{"formula": "trigonal SrMgAl2Ge2", "sg": "P-3m1, no. 164", "xc": "r2SCAN meta-GGA", "atomic volume [Å^3/atom]": 22}
{"formula": "tetragonal BeCN2", "sg": "I-4m2, no. 119", "case": "(001)-plane biaxial strain: +3%", "xc": "TM", "atomic volume [Å^3/atom]": 10}
{"formula": "hexagonal Cs3BS3", "sg": "P63/m, no. 176", "experimental value": "Cs3BS3 (P21/c): volume = 33.02 Å³/atom (diffraction)", "xc": "r2SCAN meta-GGA", "atomic volume [Å^3/atom]": 52}
{"formula": "Pd2AgZn", "sg": "Fm-3m", "case": "at 12 GPa", "xc": "PET-OMAD-S (machine-learned potential)", "atomic volume [Å^3/atom]": 14}